Simulation summary

cubic perovskite strontium zirconate, biaxial ε∥ = +1%, (111) plane
functional: rigid-ion Morse (force field)
elastic strain energy: 2.501 meV/atom
average in-plane stress (σxx + σyy)/2 (tensile > 0): 2.766 GPa

ZrTiCr2N4 [P2/m]
functional: MACE-MPA-0 (machine-learned potential)
B0: 222 GPa

monoclinic SnGaYMgN4 [Pm], with the lattice vectors of MgInGaSnN4
functional: PBEsol
mean distance to the closest neighbouring atom: 2.020 Å
⟨dNN⟩ (Y site, 4-fold coordination): 2.201 Å

Zr2CSn MAX phase [P63/mmc]
functional: r2SCAN
cell length a: 3.379 Å
c-axis lattice parameter: 14.63 Å
volumetric mass density: 7.186 g cm⁻³
mean distance to the closest neighbouring atom: 2.512 Å
minimum first-shell coordination distance d_min of C: 2.315 Å
longest C bond length in the first coordination shell: 2.315 Å
measured: a = 3.35, c = 14.57 Å (MAX phase), density 7.16 g/cm³

rhombohedral GaIn4N5 [R-3m]
functional: MACE-MPA-0 (machine-learned potential)
average volume per atom: 12.3 Å³ per atom

rhombohedral cadmium chloride [R-3m]
functional: LDA
average volume per atom: 23.2 Å³ per atom
measured: volume 24.94 Å³/atom (diffraction)

tetragonal Ni4PtPd2Fe [P4mm]
functional: PBE
theoretical bandgap: 0.00 eV

PbBeSSe [R3m]
functional: PBEsol
theoretical minimum direct band gap: 1.870 eV